Task: estimate the WC result for alpha-KBH4 (F-43m).
Answer: hole mass (harmonic mean over directions) 1.452 m_e

Task: estimate the WC result for IrRhCo2 (Cm) (uniaxial strain ε = +2% along [010]).
Answer: net moment 0.64 μB/atom

Q: What does HSE06 give for a sheet of CdCl2 (+1% uniaxial strain in its plane, at right angles to a shortest lattice vector)?
A: The calculated smallest direct gap is 5.265 eV.

Task: estimate the PBE result for VP2 (C2/m) (lattice parameters set to NbP2 values).
Answer: calculated band gap 0.00 eV

Task: estimate the r²SCAN+rVV10 result for LiSc2Ga2 (P4/mbm) (+2.4% (100) biaxial strain, out-of-plane dimension fixed) (remark: doubtful: the k-mesh, or the interpolation on it, may be too coarse).
Answer: density of states within about 0.2 eV of the Fermi level 0.709 states/eV per atom

Task: estimate the PET-OMat-S (machine-learned potential) result for WTaC2 (R-3m).
Answer: volume 10.8 Å³/atom

Task: estimate the LAK result for diamond (C).
Answer: volume 5.7 Å³/atom
When C (Fd-3m) is measured, the volume is 5.67 Å³/atom (303 K, diffraction).

Task: estimate the LDA result for WMo3S8 (P-6m2) (uniaxial strain ε = -1.5% along [11-20]).
Answer: hole mass (harmonic mean over directions) 0.749 m_e

Task: estimate the PBE result for TiV2NbO8 (Pm) (shear strain of +2.25% between the [010] and [100] directions).
Answer: mean distance to the nearest neighbour 1.861 Å

Task: estimate the SevenNet-l3i5 (machine-learned potential) result for Pb2ZrTiO6 (P4mm) ((001)-plane biaxial strain: +2.4%).
Answer: energy relative to the unstrained cell 5.286 meV/atom and mean in-plane stress, positive in tension 2.840 GPa

Task: estimate the r2SCAN result for C7Si3 (R3m) (remark: doubtful: it includes the strain energy of another functional's geometry).
Answer: energy of formation 0.31 eV/atom

Task: estimate the AM05 result for CoCu (P3m1) (+1% (0001) biaxial strain, out-of-plane dimension fixed).
Answer: density of states within about 0.2 eV of the Fermi level 0.844 states/eV per atom, spin polarisation near the Fermi level -59.66 % and largest spin moment on one atom 1.659 μB

Q: What does PBEsol give for TiNbAlC (P-6m2)?
A: The lattice constant a is 3.050 Å, the lattice constant c is 13.80 Å, the density is 5.372 g/cm³, the mean distance to the nearest neighbour is 2.302 Å, the shortest distance from Nb to its first shell of neighbours is 2.175 Å and the longest distance from Nb to its first shell of neighbours is 2.175 Å.

Task: estimate the PBE result for AuAg (P-6m2).
Answer: mean Fermi velocity 12.38 10⁵ m/s and energy relative to the CuPt type structure 9.03 meV/atom

Q: What does PET-OMAD-S (machine-learned potential) give for Al (Fm-3m) (uniaxial strain ε = +1% along [111])?
A: The volume is 16.3 Å³/atom.
In experiments on unstrained Al (Fm-3m), the volume is 16.60 Å³/atom (diffraction).

Task: estimate the r2SCAN result for MoWO6 (P4/mmm) (+1.5% biaxial strain in the (001) plane) (remark: without LO-TO splitting).
Answer: top optical phonon 937 cm-1

Q: What does PET-OMat-S (machine-learned potential) give for β-Ga2O3 (C2/m) (+1.12% shear strain between [001] and [010])?
A: The energy relative to the unstrained cell is 0.192 meV/atom and the shear stress is 0.481 GPa.

Q: What does HSEsol give for GaInO3 (R3c)?
A: The calculated band gap is 3.29 eV.
As measured, GaInO3 (β-Ga2O3 type, C2/m) has a band gap of 3.3 eV (approximate).

Task: estimate the PBE+D3(BJ) result for CdGeI4 (Pm).
Answer: calculated smallest direct gap 2.200 eV

Q: What does PBE give for InAlMgO4 (R3m) (shear strain of +4.5% between the [11-20] and [0001] directions)?
A: The mean electron mass is 0.30 m_e.

Task: estimate the r2SCAN result for LuRu3B2 (P6/mmm) ((0001)-plane biaxial strain: -1.5%).
Answer: volume 12.6 Å³/atom
As measured, unstrained LuRu3B2 (P6/mmm) has a volume of 12.88 Å³/atom (diffraction).

Task: estimate the PBEsol result for Sc3InAl2N6 (P3m1) (at 2 GPa).
Answer: change in volume -0.895 %

Q: What does GW (G₀W₀@PBE) give for AlScInN3 (P3m1)?
A: The calculated band gap is 2.75 eV.

Q: What does PBEsol give for PdNi3Ge4 (Pm) (-0.75% uniaxial strain along [001])?
A: The lattice constant a is 5.430 Å, the lattice constant b is 3.484 Å, the lattice constant c is 5.832 Å, the density is 8.624 g/cm³, the mean distance to the nearest neighbour is 2.362 Å and the shortest distance from Pd to its first shell of neighbours is 2.420 Å.